crystal & space group & system & method & remark & result & observed \\
\hline
tetragonal CdHgTiSe$_{4}$ & No. 82 & - & PET-MAD-S 1.6 (machine-learned potential) & without LO-TO splitting & highest optical phonon frequency at Γ 326 cm⁻¹ & - \\
tetragonal Hf$_{3}$Cu & No. 123 & - & r²SCAN & - & speed of sound (shear waves, polycrystal) 2.054 km/s; Θ$_{D}$ (elastic) 254.2 K & - \\
B2 TaRu & No. 221 & - & GGA-PBEsol & doubtful: two programs disagree under PBEsol & extinction coefficient k at 193 nm 3.231 & - \\
cubic MnAl$_{12}$ & No. 204 & -1.5% biaxial strain in the (001) plane & rMS-RPBEl & - & calculated energy gap 0.00 eV & - \\
cubic Ni$_{3}$Ga & No. 225 & - & MACE-MPA-0 (machine-learned potential) & - & E$_{form}$ -0.24 eV atom⁻¹ & - \\
Pt2CuAgGa4 & Pm & - & HSE & - & V/N 16.1 Å^3/atom & - \\
cubic perovskite KUO$_{3}$ & - & - & LDA+U & - & largest single-site spin moment (m$_{max}$) 1.066 μB & ordered moment 0.2 μB (for U, roughly, at a low temperature, by neutron diffraction, on a powder) \\
Rb3SbO4 & Imm2 & - & r²SCAN & - & direction-averaged hole mass m$_{h}$ (harmonic mean) 3.501 m0 & - \\